Calculated properties

r2SCAN+rVV10 run on Gd(NO₃)₃·6H₂O (space group No. 2) finished: volume = 9 Å³/atom; vs expt.: volume = 9.97 Å³/atom (173 K, diffraction)
r2SCAN run on Sr₂Pt₄GeSi₃ (space group No. 115) finished: partial DOS of Sr 4d states at E_F per eV and Sr atom = 0.39, partial DOS of Pt 5d states at E_F per eV and Pt atom = 0.29, partial DOS of Ge 4s states at E_F per eV and Ge atom = 0.032, partial DOS of Ge 4p states at E_F per eV and Ge atom = 0.33, partial DOS of Si 3p states at E_F per eV and Si atom = 0.42
r2SCAN run on Ca₂ZnAl₇ (space group No. 115) finished: average Bader volume per Ca atom = 15.0 Å³, average Bader volume per Zn atom = 22.5 Å³, average Bader volume per Al atom = 21.9 Å³
r2SCAN+U shifted to the HSE06 gap run on Mn₄Nb₂O₉ (space group No. 165) finished: refractive index for 589 nm light polarised normal to the c axis = 2.29, refractive index n in the crystallographic c direction at λ = 589 nm = 2.18